Compound & Symmetry & Case & experiment & Theory & Remark & Result \\
\hline
SrAu2Ge2 & I4/mmm, no. 139 & - & volume 21.05 Å³/atom (diffraction) & rev-vdW-DF2 & - & mean atomic volume 22.8 Å³ per atom \\
AlTlBiAsTe4 & P2/m, no. 10 & - & - & PBEsol & - & density 7.268 g/cm³; average nearest-neighbour interatomic distance 3.068 Å; a-axis length 7.544 Å; b 4.356 Å; lattice parameter c 7.559 Å; β angle of the conventional unit cell 109.4 deg \\
Rb2Au2HfS4 & C222, no. 21 & - & - & HISS+SOC & - & theoretical energy band gap 2.20 eV \\
AgIn3Ga2S4Se4 & P-4, no. 81 & - & - & r2SCAN & - & theoretical energy band gap 0.73 eV \\
AlPbO3 & P-31m, no. 162 & - & - & WC & - & theoretical minimum direct band gap 0.223 eV \\
Ti2LiAl3 & Cmmm & on the lattice of Ti2ZnAl3 & - & TPSS & - & DOS within ~0.2 eV of E_F 0.544 states/eV per atom \\
ilmenite nickel titanium trioxide & - & +4.5% uniaxial strain along [1-100] & unstrained NiTiO3 (R-3): highest zone-centre phonon 705 cm⁻¹ (powder, Raman spectroscopy) & HSE06 & not the ground state; without LO-TO splitting & highest phonon wavenumber at q = 0 (without LO–TO splitting) 710 1/cm \\
RbBa2TaO5 & Immm & -0.8% biaxial strain in the (010) plane & - & PBEsol & doubtful: two programs disagree under PBEsol & total (electronic + ionic) dielectric constant 26.3 \\
Sr2AlO3H & I4mm & - & - & DD-r2SCANH & - & theoretical energy band gap 6.60 eV \\
CaScP & P4/nmm, no. 129 & - & - & PET-MAD-S 1.6 (machine-learned potential) & without LO-TO splitting & highest phonon wavenumber at q = 0 (without LO–TO splitting) 301 1/cm \\
Sr2CuInO3Se & P4/nmm, no. 129 & on the lattice of Sr2CuInO3S & unstrained Sr2CuInO3Se (P4/nmm): band gap 1.88 eV (powder, diffuse reflectance) & GW (G0W0@r2SCAN) & - & theoretical minimum direct band gap 1.738 eV \\
KHf2N3 & P-3m1, no. 164 & - & - & mBEEF & - & theoretical minimum direct band gap 2.911 eV \\
rubidium dibromoiodate (RbIBr2) & R-3m, no. 166 & - & - & DD-RSH-CAM & - & theoretical energy band gap 4.88 eV \\
TiSnO4 & I41/amd, no. 141 & - & - & r2SCAN+D3(BJ) & - & theoretical energy band gap 3.46 eV \\
RbMgH2F & P4/mmm, no. 123 & - & - & WC & - & theoretical minimum direct band gap 3.686 eV \\
Zn6HfO8 & Fm-3m, no. 225 & - & - & PBEsol & without LO-TO splitting & highest phonon wavenumber at q = 0 (without LO–TO splitting) 636 1/cm \\
MgC2 & P42/mnm & +0.8% biaxial strain in the (110) plane & - & PBEsol & without LO-TO splitting & highest phonon wavenumber at q = 0 (without LO–TO splitting) 1951 1/cm \\
ScHfMo4 & F-43m, no. 216 & at 2.5 GPa & - & LDA & - & DOS within ~0.2 eV of E_F 0.712 states/eV per atom \\
BaAu2AgZn2 & P-3m1 & - & - & WC & - & DOS within ~0.2 eV of E_F 0.292 states/eV per atom \\
CdMg3SeTe3 & R3m, no. 160 & at 2 GPa & - & revPBE0 & - & theoretical minimum direct band gap 2.960 eV \\
Na3Ag3Sb2 & R-3m, no. 166 & - & - & LDA & doubtful: the gap is so narrow that the bands may be inverted & effective mass of electrons 0.14 m_e \\
Ti3Ru4Al & R-3m, no. 166 & - & - & rev-vdW-DF2 & doubtful: it includes the strain energy of another functional's geometry & E_form -0.78 eV per atom \\
Mg2CdZnS4 & R3m, no. 160 & - & - & r2SCAN & - & E_form -1.19 eV per atom \\
RbScF2BrCl & I4/mmm, no. 139 & - & - & HSE06 & doubtful & effective mass of electrons 3.17 m_e \\
BaZrAs2O8 & C2/m, no. 12 & - & - & r2SCAN+rVV10 & - & theoretical energy band gap 4.57 eV \\
HfTaNb2Ge2 & I4mm, no. 107 & - & - & r2SCAN+SOC & - & DOS within ~0.2 eV of E_F 0.341 states/eV per atom \\
Sc2CuSi2 & P4/mbm & - & - & SCAN & - & DOS within ~0.2 eV of E_F 0.514 states/eV per atom \\
NbPtCu4 & F-43m, no. 216 & +1.6% biaxial strain in the (110) plane & - & WC & - & mean atomic volume 13.0 Å³ per atom \\
LaYCu2In6 & Amm2, no. 38 & - & - & HISS+SOC & - & theoretical energy band gap 0.00 eV \\
zinc silicon nitride (ZnSiN2) & R3m, no. 160 & at 6 GPa & - & r2SCAN & - & ΔV/V -2.939 % \\
Sn4PbS2Se3 & Imm2, no. 44 & - & - & r2SCAN & - & density 6.030 g/cm³; average nearest-neighbour interatomic distance 2.832 Å; a-axis length 4.186 Å; b 5.986 Å; lattice parameter c 21.61 Å; mean Pb–neighbor distance (6 nearest neighbors) 3.032 Å \\
Zr2Ir3Cd2 & R-3m & +1.2% uniaxial strain along [1-100] & - & r2SCAN & - & lattice parameter c 21.69 Å; density 12.32 g/cm³; average nearest-neighbour interatomic distance 2.730 Å; minimum first-shell distance around Ir 2.673 Å; maximum distance from Ir to its first-shell neighbors 3.126 Å; average transverse strain -0.410 % \\